DFT results

crystal, space group, functional, result, observed
demicheleite-(Cl) (BiSCl), -, BEEF-vdW, formation energy -0.74 eV atom⁻¹, "formation enthalpy -207.5 kJ/mol (powder, 298 K, decomposition pressure measurements)"
wolframite-type MgWO4, P2/c, r²SCAN+D3, static relative permittivity 13.1, "static permittivity 18 (298 K, eps22 component, 5-500 kHz)"
rock-salt YbS, No. 225, rev-vdW-DF2, C33 186 GPa; C44 39.0 GPa; C66 39.0 GPa, -
Ta, Im-3m, OFR2, average volume per atom 17.7 Å³/atom, volume 18.06 Å³/atom (diffraction)